Formula; Symmetry; System; expt.; Theory; Remark; Result
TaMo8; I4/mmm; (110) surface plane, 13.3-Å-thick slab; -; HISS; -; work function 4.6 eV
PtFeO2; R-3m; -; -; WC; -; "density of states N(E) averaged over approximately E_F ± 0.2 eV 0.925 states/eV per atom; mean magnitude of the group velocity on the Fermi surface 2.757 10⁵ m/s; spin polarization around the Fermi energy -15.39 %; highest spin moment of any atom 3.275 μ_B"
Y2Fe3Al; P63/mmc; (10-10) surface, 13.4 Å film; -; vdW-DF2; doubtful: it includes the strain energy of another functional's geometry; surface energy γ 1.2 J/m^2
B1 CdO; -; -; -; r²SCAN-L; -; density of states N(E) averaged over approximately E_F ± 0.4 eV 0.287 states/eV per atom
ordered BaS0.2Se0.8; Immm; (100) surface plane, 4.6-Å-thick slab; -; HISS; doubtful: it includes the strain energy of another functional's geometry; surface energy γ 0.5 J/m^2
Mn2Zn5Ga; Pbam; neutral Zn vacancy (site 3 of 3), 32-atom cell; -; PBEsol; -; "density of states N(E) averaged over approximately E_F ± 0.4 eV 0.513 states/eV per atom; spin polarization around the Fermi energy -13.67 %; net magnetic moment of the simulation cell (spin only) 19.74 μ_B; highest spin moment of any atom 2.703 μ_B"
ordered Cd0.8Hg0.2S0.8Te0.2; Cm; (010) surface plane, 4.2-Å-thick slab; -; LDA; -; ionization potential 6.0 eV
Ba4Sr3CaBi4; I-42m; -; -; HSE06; -; volume 42 Å^3/atom
TiNbWAl5; P4/mmm; Ga substituting for Al (next to 6 Al, 2 Nb, 2 Ti and 2 W), 1 in 20; -; r²SCAN+SOC; -; ΔE_sub 0.2 eV
GeSi2; Pm; neutral Ge interstitial, 24-atom cell; -; r2SCAN; -; largest displacement of a host atom 1.296 angstrom
HfTi2SiC4; P3m1; (11-20) surface plane, 6.7-Å-thick slab; -; HSE06; -; "average nearest-neighbor distance 1.930 angstrom; film thickness t from the outermost nuclear positions 5.258 angstrom; smallest interatomic separation 1.786 angstrom"
SrPbAl2O6; Fm-3m; -; -; HSE06; -; bulk modulus 174 GPa
MoNi4; I4/m; -; band gap 0 eV (metallic, no gap); OFR2; -; calculated band gap 0.0 eV
ZnGeO3 ilmenite; -; (10-11) surface plane, 16.5-Å-thick slab; -; PBEsol; -; surface energy γ 1.4 J/m^2
ordered Ge0.9375Si0.0625; Fmm2; neutral vacancy on the germanium sublattice (site 3 of 5), supercell of 32 atoms; -; HSE06; -; calculated HOMO-LUMO gap 0.000 eV
Y2ZnIn; Fm-3m; (110) surface plane, 10.3-Å-thick slab; -; PBEsol; -; work function 3.7 eV
CdBiS2Cl; C2/m; (110) surface plane, 11.3-Å-thick slab; -; r²SCAN+D3(BJ); -; surface energy γ 0.5 J/m^2
YInO3; Pnma; (100) surface, 8.7 Å film; -; PBEsol; -; CBM depth below vacuum 4.0 eV
ordered Cd0.5Zn0.5O; Cmc21; (010) surface plane, 19.0-Å-thick slab; -; r2SCAN; -; calculated minimum direct band gap 0.214 eV
Y8ZnAl2; C2/m; (010) surface plane, 7.6-Å-thick slab; -; PBEsol; -; work function 3.4 eV
Au12Cu3Zn; P4/mmm; neutral vacancy on the copper sublattice (site 2 of 2), supercell of 32 atoms; -; optPBE-vdW; -; density of states N(E) averaged over approximately E_F ± 0.4 eV 0.292 states/eV per atom
FeCuAl; P4/nmm; (100) surface plane, 7.3-Å-thick slab; -; HSE06; -; work function 3.8 eV
ZrCuSn; P63mc; -; -; HSE06; doubtful: it includes the strain energy of another functional's geometry; formation energy from the elements -0.5 eV/atom
Y4CS3; I4/mmm; -; -; PBEsol; -; density of states N(E) averaged over approximately E_F ± 0.4 eV 0.290 states/eV per atom